| Formula | Symmetry | System | Method | Remark | Result | expt. |
|---|---|---|---|---|---|---|
| body-centered cubic niobium | - | under uniaxial strain of -2% in the [110] direction | GFN1-xTB (tight binding) | - | volume per atom 19.0 A^3/atom | unstrained Nb (Im-3m): volume = 18.56 Å³/atom (diffraction) |
| AlB2N2P | P3m1 | -1% biaxial strain in the (0001) plane | r2SCAN meta-GGA | - | unit-cell parameter a 2.958 Å; lattice constant c 7.442 Å; crystallographic density Dx 3.169 g cm⁻³; average nearest-neighbour interatomic distance 1.651 Å; minimum distance from Al to its nearest neighbors 1.839 Å; distance from aluminum to the furthest atom in its first coordination sphere 1.839 Å | - |
| InN2Ta | P3m1 | - | GGA-PBE | doubtful: the gap is so narrow that the bands may be inverted | electron effective mass 0.29 m_e | - |
| AuMg | P4/nmm | constrained to the TiAu lattice | DFT-LDA | - | density of electronic states g(E) within roughly 0.2 eV on either side of the Fermi level 0.308 states/eV per atom; ⟨vF⟩ 9.575 10⁵ m/s | - |
| NbNiRuSi2 | I-4m2 | - | LAK | doubtful: it includes the strain energy of another functional's geometry | formation enthalpy -0.48 eV per atom | - |
| AlCuPt2 | I-4m2 | - | r2SCAN meta-GGA | - | product of resistivity and electron mean free path in the ab plane 15.06 10⁻¹⁶ Ω m²; ρ0 × λ (∥ c) 6.655 10⁻¹⁶ Ω m²; νH 0.406; longitudinal sound speed in the polycrystalline material 4.313 km/s; speed of sound (shear waves, polycrystal) 1.716 km/s; Debye temperature from elastic constants 240.1 K | - |
| C2TiV | P4/mmm | - | GGA-PBEsol | - | Debye temperature from elastic constants 977.3 K | - |
| B3 aluminum phosphide | - | - | PET-MAD-S 1.6+D3(BJ) (machine-learned potential) | - | orientation-averaged phonon thermal conductivity at room temperature 121.7 W/m·K; isotropic average of the lattice thermal conductivity tensor at room temperature in the absence of isotopic disorder 121.7 W/m·K | thermal conductivity = 0.9 W/(cm K) (zincblende) |